At the DFT-LDA level, magnesium zinc sulfide (MgZn2S3) (space group No. 156) shows a volume per atom of 20.1 Å³ per atom.

At the GGA-PBEsol level, tantalum tungsten platinum silicide (Ta2WPtSi4) (space group No. 6) shows a near-Fermi-level density of states (DOS, window half-width ≈ 0.2 eV) of 0.586 states/eV per atom.

According to LAK, MgSr2TeO6 (space group No. 225) (keeping the MgBa2TeO6 lattice) has a CBM effective mass of 0.36 m₀.

According to GGA-PBE, lead monotelluride (space group No. 194) (-3% isotropic strain within the (0001) plane) has a volume per atom of 34.8 Å³ per atom. Experimentally, unstrained PbTe (Fm-3m) has a volume of 33.90 Å³/atom (diffraction).

According to WC, PtCoSi4 (space group R-3m) (at 10 GPa) has a near-Fermi-level density of states (DOS, window half-width ≈ 0.2 eV) of 0.180 states/eV per atom.

According to GGA-PBE, intermetallic Mg14ZnIn (space group No. 38) has an enthalpy of formation of -0.02 eV/atom.

According to GGA-PBEsol, Pb2ScNbO6 (space group Amm2) (on the lattice of Pb2InNbO6) has a computed min. direct gap of 2.817 eV. Measurements on unstrained Pb2ScNbO6 (alloy, Pm-3m) find a band gap of 3.2 eV (optical absorption edge).

According to GGA-PBE, vanadium molybdenum carbide (VMo2C3) (space group No. 187) (keeping the TaMo2C3 lattice) has an average nearest-neighbour interatomic distance of 2.210 Å and a ⟨d⟩ from the V site to its 6 NNs of 2.206 Å.

According to r²SCAN, Nb2CN (space group No. 166) (remark: without LO-TO splitting) has a maximum zone-center phonon frequency (no LO-TO splitting) of 678 cm⁻¹.

At the DFT-LDA level, titanium molybdenum telluride (TiMoTe4) (space group No. 187) shows a near-Fermi-level density of states (DOS, window half-width ≈ 0.2 eV) of 0.369 states/eV per atom.

According to GGA-PBE, TaNbN2 (space group P-6m2) (+4.5% uniaxial strain along [11-20]) has a near-Fermi-level density of states (DOS, window half-width ≈ 0.2 eV) of 0.075 states/eV per atom, an energy relative to the unstrained structure of 32.52 meV/atom and a uniaxial stress (tension positive) of 20.61 GPa.

According to GGA-PBE, Sc6YN7 (space group R-3m) has a volume per atom of 11.9 Å³ per atom.

According to r2SCAN+rVV10, As2Sb2Se3Te3 (space group Cm) has a computed band gap of 0.19 eV.

At the revTPSS level, bcc elemental iron (space group No. 229) (+2% isotropic strain within the (001) plane) shows a near-Fermi-level density of states (DOS, window half-width ≈ 0.2 eV) of 0.933 states/eV per atom, an average band velocity magnitude at E_F of 4.002 10⁵ m/s, a spin polarisation in the vicinity of the Fermi level of 44.28 %, a maximum local spin moment of 2.186 Bohr magnetons, an energy relative to the unstrained structure of 8.364 meV/atom and a half-trace of the in-plane stress tensor (compression negative) of 6.180 GPa. In experiments on unstrained Fe (bcc, Im-3m), the ordered moment is 2.22 μB (for Fe, polarised neutron diffraction).

At the MACE-MPA-0+D3(BJ) (machine-learned potential) level, WMoS3Se (space group No. 156) (-2% isotropic strain within the (0001) plane) shows a volume per atom of 17.9 Å³ per atom.

At the GLLB-SC level, GeC3O8 (space group No. 5) (+1.5% isotropic strain within the (001) plane) shows a hole effective mass (harmonic mean over directions) of 2.356 m₀.